## hexagonal Y3MgN2 in P63/mmc
r2SCAN results
volume: 19.6 Å³/atom

## rhombohedral HgSn(BO3)2 in R-3
r²SCAN+rVV10 results
volume: 10.9 Å³/atom

## tetragonal SnF4 in I4/mmm
r2SCAN results
volume: 13.1 Å³/atom
experiment: volume = 13.01 Å³/atom (diffraction)

## kalsilite (KAlSiO4) in P63
r2SCAN results
volume: 14.4 Å³/atom
experiment: volume = 14.35 Å³/atom (diffraction)

## monoclinic RbAu(SeO4)2 in C2/m
optB86b-vdW results
volume: 15.7 Å³/atom
experiment: volume = 15.55 Å³/atom (diffraction)

## orthorhombic Lu2RuSn2 in Pbam
r2SCAN results
volume: 22.6 Å³/atom

## trigonal AuGaTe in P-3m1
r2SCAN results
volume: 29.8 Å³/atom

## triclinic Ag16Hg7Ge8NbS32 in P1
r2SCAN results
volume: 23.2 Å³/atom

## NaCuZrSe3 in Cmcm
r2SCAN results
volume: 22.1 Å³/atom

## tetragonal Hf3Ir5B2 in P4/mbm
PBEsol results
volume: 14.2 Å³/atom
experiment: volume = 14.25 Å³/atom (diffraction)

## orthorhombic TlCaHfF7 in Cmcm
r2SCAN results
volume: 16.2 Å³/atom

## tetragonal EuPb in P4/mmm
r2SCAN results
volume: 31.1 Å³/atom
experiment: volume = 31.31 Å³/atom (diffraction)

## Sr16Cr7TiSb8O48 in I4/m
r²SCAN+U results
volume: 12.3 Å³/atom

## Sm3NiSi2 in Pnma
r2SCAN results
volume: 23.3 Å³/atom

## corundum-type Ti2O3 in R-3c
r2SCAN results
volume: 10.3 Å³/atom
experiment: volume = 10.53 Å³/atom (diffraction)

## orthorhombic MgPd4Cu in Cmmm
r2SCAN results
volume: 14.4 Å³/atom